Computed values

V4AgTe8 (space group I-4m2), S_Te defect (4-fold site), 1 in 16 by PET-OMat-S (machine-learned potential) => substitutional energy -0.27 eV
Sr2CuFeO3S(100) slab (space group P4/nmm), 7.7 Å film by PBEsol => surface energy γ 0.83 J/m^2
AuSn4Sb(001) slab (space group C2/c), 11.8 Å film by HISS => density of states within about 0.2 eV of the Fermi energy 0.384 states/eV per atom
Mg2Zn3S5 (space group I-4m2), (100) surface, 7.7 Å film by GAM (remark: doubtful: it includes the strain energy of another functional's geometry) => surface energy γ 0.48 J/m^2
LiH2N, Ni_Li defect in a sheet, 8.33% Ni by HSE06 (remark: doubtful) => ionisation energy 4.74 eV
Pd2AsTe, (11-20) film, about 8 Å thick, with Se for the outermost Te by r2SCAN => work function φ 5.05 eV
LiBa2AlS4 (space group P2_1/m) by PBEsol => atomic volume 24.1 A^3/atom
LaTiO3(001) slab (space group C2/m), 17.5 Å film by HSE06 => ionisation energy 2.70 eV
V4NiGa(010) slab (space group Cmmm), 12.4 Å film by HISS+SOC => work function φ 4.54 eV
SnSe (space group I4/m) by HSE06 => computed minimum vertical band gap 1.797 eV [measured: SnSe (orthorhombic layered Pmcn, Pnma): smallest direct gap 1.05 eV (300 K, polarised white-light reflection/transmission)]
Pt8Ag (space group I4/mmm), (100) surface, 5.0 Å film by PBEsol => density of states within about 0.2 eV of the Fermi energy 1.448 states/eV per atom
Ti6Ni7Al16 (space group Fm-3m) by PBEsol => formation energy from the elements -0.58 eV/atom
ZrZn3 (space group Pm-3m), neutral Vac_Zn defect, 32-atom cell, Zr-rich by MACE-MPA-0 (machine-learned potential) => energy of formation 1.33 eV
FeBi2(101) slab (space group I4/mcm), 4.4 Å film by HSE12 (remark: doubtful: the result may have an error that comes from the set-up or the analysis) => max. atomic spin moment ms 3.139 μ_B
TiVCrMn(110) slab (space group P4mm), 4.1 Å film by HSE06 => computed band gap Eg 0.00 eV
ZrMo3S8 (space group Imm2), P_S defect (site 2 of 4), 1 in 16 by r²SCAN+D3(BJ) => density of states within about 0.4 eV of the Fermi energy 0.320 states/eV per atom